- Nb7Cu (space group I4/mmm): r2SCAN V/N 17.3 A^3/atom
- 1:2 ordered perovskite barium nickel niobate: r2SCAN V/N 13.5 A^3/atom
- Sc$_6$Zn$_6$SnPb$_2$ (space group C2/m), pressurized to 6 GPa: r2SCAN V/N 18.4 A^3/atom
- RbYbSe$_2$ (space group R$\bar{3}$m), (0001) in-plane biaxial strain of -0.5%: MACE-MPA-0 (machine-learned potential) (remark: doubtful: it relaxed to a cell whose proportions differ from the given one's by over 8%) V/N 33.0 A^3/atom
- chalcopyrite cadmium germanium diarsenide, pressurized to 2 GPa: PBEsol V/N 24.3 A^3/atom
- sodium octafluorotantalate (space group C2/c), pressurized to 4 GPa: LDA V/N 10.9 A^3/atom [expt.: Na3TaF8 (C2/c) at ambient pressure: volume 12.28 Å³/atom (153 K, diffraction)]
- C4Cl4S3 (space group P-1), +0.75% biaxial strain in the (001) plane: r2SCAN+rVV10 V/N 20.6 A^3/atom [expt.: unstrained C4Cl4S3 (P-1): volume 21.18 Å³/atom (180 K, diffraction)]
- Li2Au2SeS (space group C2/m), +0.5% biaxial strain in the (010) plane: HSE06 V/N 24.1 A^3/atom